Zr₂NiSi₂ (P4/mbm); PET-OMat-S (machine-learned potential); lowest optical phonon frequency at Γ (imaginary shown as negative): 92.88 cm^-1
Nb2Si3C5 (R3m); DFT-PBEsol; lowest optical phonon frequency at Γ (imaginary shown as negative): -35.64 cm^-1
Ba2Ni3Ga (Pmm2); DFT-PBEsol; theoretical band gap Eg: 0.00 eV
HfThCl8 (I-4m2); DFT-HSE06 (remark: without LO-TO splitting); highest-frequency Γ mode without LO–TO splitting: 346 cm^-1
Al₄NP₃ (Amm2); DFT-PBEsol; heat of formation: -0.60 eV atom⁻¹
KInO₂ (P6₃/mmc), ε_biax = -1% in the (11-20) plane; MACE-MPA-0 (machine-learned potential) (remark: without LO-TO splitting); highest-frequency Γ mode without LO–TO splitting: 486 cm^-1
NbTiCN (R3m), at 7.5 GPa; DFT-r2SCAN; atomic volume: 10.2 Å³ per atom
TiO2-II (Pbcn), -0.5% biaxial strain in the (001) plane; Buckingham (force field); atomic volume: 9.9 Å³ per atom [measured: unstrained TiO2 (P42/mnm): volume 10.39 Å³/atom (diffraction)]
K2NiF4-type rubidium tetrafluorozincate; DFT-HSE06 (remark: without LO-TO splitting); highest-frequency Γ mode without LO–TO splitting: 345 cm^-1
ScAuAg (I4mm), uniaxial strain ∥ [110]: -1%; HSE12s; theoretical band gap Eg: 0.00 eV
α-quartz GeO2 (P3121), -1.5% biaxial strain in the (0001) plane; DFT-PBEsol; lowest optical phonon frequency at Γ (imaginary shown as negative): 120.2 cm^-1; direction-averaged optical dielectric constant: 3.255; long-wavelength index of refraction (isotropic average): 1.804; birefringence Δn (ne − no): 0.043 [measured: unstrained GeO2 (P42/mnm): electronic permittivity 4.1 (in the basal plane); unstrained GeO2 (hexagonal, P3121): size of the birefringence 0.04; unstrained GeO2 (quartz, P3121): refractive index 1.735]
MnNi₃Ga₂ (P-3m1), ε_biax = -1.5% in the (0001) plane; DFT-r2SCAN; theoretical band gap Eg: 0.00 eV
MnP-type vanadium monosulfide, [001]–[100] shear strain: +0.75%; PBEsol+DMFT; largest persistent d-electron local moment in the paramagnet: 0.406 μB; max. instantaneous d moment: 1.882 μB; quasiparticle mass renormalisation: 1.480
Ca₂Ti₃O₈ (C2/m), pressure: 15 GPa; DFT-r2SCAN; lowest optical phonon frequency at Γ (imaginary shown as negative): 121.1 cm^-1; direction-averaged optical dielectric constant: 4.540; long-wavelength index of refraction (isotropic average): 2.131
Cd₄Hg₂Se₂TeS₃ (C2); DFT-PBEsol; atomic volume: 27.5 Å³ per atom
ordered Zr₀.₂₅Ti₀.₇₅ (Cmcm); r2SCAN+SOC; electronic density of states near the Fermi level (within about 0.2 eV): 1.029 states/eV per atom